- K2GeF6 (space group P-3m1): HSE06+D3 cell volume per atom 13.9 Å^3/atom [measured: volume = 14.13 Å³/atom (diffraction)]
- Hg3Sb2O6 (space group #162): r²SCAN+rVV10 cell volume per atom 22.4 Å^3/atom
- RuSbP (space group #31): r²SCAN+rVV10 cell volume per atom 17.8 Å^3/atom
- PdCoP (space group #129): DFT (r2SCAN) cell volume per atom 12.4 Å^3/atom
- VHoO4 (space group #141): DFT (r2SCAN) cell volume per atom 13.1 Å^3/atom [measured: volume = 13.30 Å³/atom (diffraction)]
- NbLi3O4 (space group #215): DFT (r2SCAN) cell volume per atom 11.3 Å^3/atom [measured: NbLi3O4 (C2/m): volume = 9.39 Å³/atom (20 K, diffraction)]
- K2Se3 (space group #71): r²SCAN+rVV10 cell volume per atom 28.1 Å^3/atom [measured: K2Se3 (Cmc21): volume = 30.89 Å³/atom (diffraction)]
- Mg3Sc (space group #223): DFT (r2SCAN) cell volume per atom 23.6 Å^3/atom
- (PCl4)(SeCl5) (space group P4/nmm): r²SCAN+D4 cell volume per atom 26.6 Å^3/atom
- CaSiF6 (space group #160): DFT (r2SCAN) cell volume per atom 17.7 Å^3/atom
- CuThLiP2 (space group #156): DFT (r2SCAN) cell volume per atom 19.0 Å^3/atom
- Cu2MgSiTe4 (space group I-42m): r²SCAN+rVV10 cell volume per atom 27.4 Å^3/atom